Computed values

With r2SCAN+U shifted to the HSE06 gap, we obtain for Tl<sub>2</sub>UPuBr<sub>8</sub> (thallium uranium plutonium bromide) [P2/m, #10] a refractive index at long wavelengths of 1.90, an electronic permittivity of 3.60, a refractive index at 589 nm of 1.81, a birefringence at long wavelengths of 0.150, a birefringence at 589 nm of 0.240 and an onset of direct absorption at 1 per μm of 1.68 eV.

With r2SCAN+rVV10, we obtain for La<sub>6</sub>SnSb<sub>5</sub> (lanthanum tin antimonide) [C2/m, #12] a mean Bader basin volume (La) of 24.8 Å³, a mean Bader basin volume (Sn) of 45.1 Å³ and a mean Bader basin volume (Sb) of 44.9 Å³.

Calculations on NaPtS<sub>2</sub>O<sub>8</sub> [C2/m, #12] with r2SCAN yield a net magnetic moment of 0.0 μB/atom.

Calculations on Y6C2PS3 [C2/m] with r2SCAN yield a field gradient Vzz (C) of 0.20 ×10²¹ V/m², a field gradient's asymmetry (C) of 0.03, a field gradient Vzz (P) of 0.75 ×10²¹ V/m² and a field gradient's asymmetry (P) of 0.08.

With r2SCAN, we obtain for Ba<sub>2</sub>Co<sub>4</sub>Si<sub>5</sub> (barium cobalt silicide) [Cmcm, #63] an energy above hull of 79 meV/atom, a cohesive energy of 4.60 eV/atom and a density of 5.91 g/cm³.

With r2SCAN, we obtain for MgZnW<sub>2</sub>N<sub>4</sub> (magnesium zinc tungsten nitride) [P-3m1, #164] an electron density of states mass of 2.4 m_e, an effective density of conduction states at 300 K of 9.5e+19 per cm³, a distance to the next conduction band of 1.13 eV, a hole mass of 0.58 m_e, a hole density of states mass of 0.59 m_e and an effective density of valence states at 300 K of 1.1e+19 per cm³.

With r2SCAN, we obtain for Sc<sub>9</sub>Ga<sub>3</sub>O<sub>2</sub> (scandium gallium oxide) [P-3m1, #164] a net magnetic moment of 0.3 μB/atom.

With r2SCAN, we obtain for CaY2Zn2 [Cmcm] an interband ε2 (0.5 eV) of 76, an interband ε2 (0.75 eV) of 47, an interband ε2 (1 eV) of 28, an interband ε2 (1.25 eV) of 19, an interband ε2 (1.5 eV) of 15 and an interband ε2 (2 eV) of 14.

With r2SCAN with spin–orbit coupling, we obtain for K<sub>4</sub>Ta<sub>2</sub>O<sub>7</sub> (potassium tantalum oxide) [C2/m, #12] a valence spin splitting of 0.00 meV, a valence spin splitting coefficient α of 0.00 eV Å, a conduction spin splitting of 0.00 meV and a conduction spin splitting coefficient α of 0.00 eV Å.

Calculations on gamma-MoCuO<sub>4</sub> [P-1, #2] with r2SCAN yield a shear modulus of 39.2 GPa, a Young's modulus of 103 GPa, a Poisson ratio of 0.31, a density of 4.86 g/cm³, a hydrostatic bulk modulus of 72.8 GPa and a universal anisotropy index of 2.2. As measured, MoCuO4 (γ, P-1) has a bulk modulus of 68 GPa (powder, third-order Birch-Murnaghan fit, B0' = 3.1, high-pressure XRD).

Calculations on VNiAsO<sub>6</sub> [P-31c, #163] with r2SCAN+U yield a mean electron effective mass of 1.20 m_e.

Calculations on Sc<sub>6</sub>AgTe<sub>2</sub> (scandium silver telluride) [P-62m, #189] with r2SCAN yield a volume of 23 Å³/atom. In the lab, Sc6AgTe2 (Pnma) shows a volume of 23.34 Å³/atom (diffraction).